First-principles data

We ran r²SCAN+U on Ba2CrO6Ta (space group P6_3/mmc, no. 194) and found that its largest local moment is 2.35 Bohr magnetons, its saturation magnetization is 0.00 T and its energy advantage of parallel spin alignment over the best alternative arrangement is -57 meV per magnetic atom.
When AtBrFr (space group P4mm, no. 99) is calculated with DFT-r2SCAN, the ρ is 4.90 g cm⁻³ and the decomposition energy (negative if stable) is 34 meV/atom.
When IOsTh (space group P4/nmm, no. 129) is calculated with r²SCAN+rVV10 (remark: the magnetic order is undecided), the net magnetic moment μ is 0.0 μ_B/atom.
When F4RhTl (space group C2/c, no. 15) is calculated with DFT-HSE06, the theoretical E_g^dir is 2.76 eV.
When CaF6Fe (space group Cc, no. 9) (element: Li) is calculated with derived from the filling of voids (a learned potential's choice of filling), the Li insertion capacity is 124 mAh/g.
When KMg(CO3)(HCO3)·H2O (space group P21) is calculated with PBE0, the theoretical band gap is 7.5 eV.
We ran r²SCAN with independent particles and HSE06's gap on Bi2GeO8Te (space group P-1, no. 2) (gap: HSE06, wavelength: 589, thickness: 500) and found that its independent-particle electronic dielectric constant is 4.79.
When Ir4Mn3Rh (space group Cmmm, no. 65) is calculated with DFT-r2SCAN, the volume per atom is 14 A^3/atom.
When CaSc2Si2 (space group I4/mmm) is calculated with DFT-r2SCAN, the volume per atom is 23 A^3/atom.
When Na2O6TcW (space group C2/m, no. 12) is calculated with DFT-HSE06, the formation enthalpy is -2.0 eV atom⁻¹.
When CrHf5Te2 (space group I4/mcm, no. 140) is calculated with r²SCAN+rVV10, the volume per atom is 21 A^3/atom.
When CsWF6 (space group R-3) is calculated with HSE06+D3, the theoretical E_g^dir is 2.17 eV and the ρ is 4.96 g cm⁻³.
When F3KTi (space group R-3c, no. 167) is calculated with r²SCAN+U, the ρ is 3.21 g cm⁻³ and the decomposition energy (negative if stable) is 39 meV/atom.
We ran DFT-r2SCAN on LaGdN2 (space group R-3m) and found that its formation enthalpy is -1.6 eV atom⁻¹.
When CuLuSe2 (space group P3m1, no. 156) is calculated with r²SCAN+rVV10, the net magnetic moment μ is 0.0 μ_B/atom.
We ran DFT-r2SCAN on Cl2Cr3S6V2 (space group P-3m1, no. 164) and found that its ρ is 3.70 g cm⁻³, its decomposition energy (negative if stable) is 79 meV/atom and its atomisation energy per atom is 4.25 eV atom⁻¹.
When Ga9Np3Pt2 (space group Immm, no. 71) is calculated with DFT-r2SCAN, the ρ is 10.89 g cm⁻³, the decomposition energy (negative if stable) is 45 meV/atom, the atomisation energy per atom is 4.20 eV atom⁻¹ and the Fermi-level density of states is 0.35 per eV per atom.
We ran DFT-HSE06 on CsAc2CuSe4 (space group Cmcm) and found that its theoretical E_g^dir is 2.06 eV.
When LiSb3F10 (space group P1) is calculated with PET-MAD, harmonic (on a structure that the potential relaxed and DFT didn't), the wavenumber of the lowest-lying q = 0 optical phonon computed with an ML potential (negative for an unstable mode) is 34 cm^-1, the highest Γ-point phonon frequency without LO-TO splitting (machine-learning potential) is 587 cm^-1, the minimum phonon frequency over cell-doubling q-points with a machine-learned interatomic potential (negative values denote imaginary frequencies) is 20 cm^-1 and the phonon ω_max (MLIP) is 614 cm^-1.
We ran r²SCAN+U on Fe3O12ReSr4 (space group Im-3m, no. 229) and found that its formation enthalpy is -2.4 eV atom⁻¹.
We ran DFT-PBE on CoRhP (space group Pnma) and found that its net magnetic moment μ is 0.1 μ_B/atom.
When La2O2(OH)F (space group P1) is calculated with r²SCAN+rVV10, the formation enthalpy is -3.4 eV atom⁻¹.
When Pr5S6Th3 (space group R-3m, no. 166) is calculated with r²SCAN+rVV10, the volume per atom is 27 A^3/atom.
We ran DFT-r2SCAN on Ge2Mn2Sr (space group I4/mmm, no. 139) and found that its volume per atom is 20 A^3/atom.
When Sc2ZrS5 (space group C2/m) is calculated with DFT-HSE06, the theoretical E_g^dir is 2.22 eV.
When ZnCrS2 (space group Pm) is calculated with DFT-r2SCAN, the ρ is 3.77 g cm⁻³, the decomposition energy (negative if stable) is 161 meV/atom, the atomisation energy per atom is 3.51 eV atom⁻¹ and the Fermi-level density of states is 0.22 per eV per atom.
When dichromium nitride (space group Pnnm, no. 58) is calculated with DFT-PBE, the K_0 is 216 GPa. Measurements on Cr2N (P-31m) find a bulk modulus of 275 GPa.
When Al7CrNiV (space group I4/mmm, no. 139) (no spin) is calculated with DFT-r2SCAN, the formation enthalpy is -0.3 eV atom⁻¹.
When Cl3RbV (space group P6_3/mmc, no. 194) is calculated with DFT-HSE06, the volume per atom is 27 A^3/atom. In the lab, it shows a volume of 25.77 Å³/atom (diffraction).
When Mg2O5Te (space group C2/c, no. 15) is calculated with DFT-r2SCAN, the volume per atom is 11 A^3/atom.
When ZnMn2O3 (space group P-3m1) is calculated with DFT-HSE06, the theoretical band gap is 2.4 eV.
We ran r²SCAN+D3 on Cu6I5Br (space group P3m1) and found that its net magnetic moment μ is 0.0 μ_B/atom.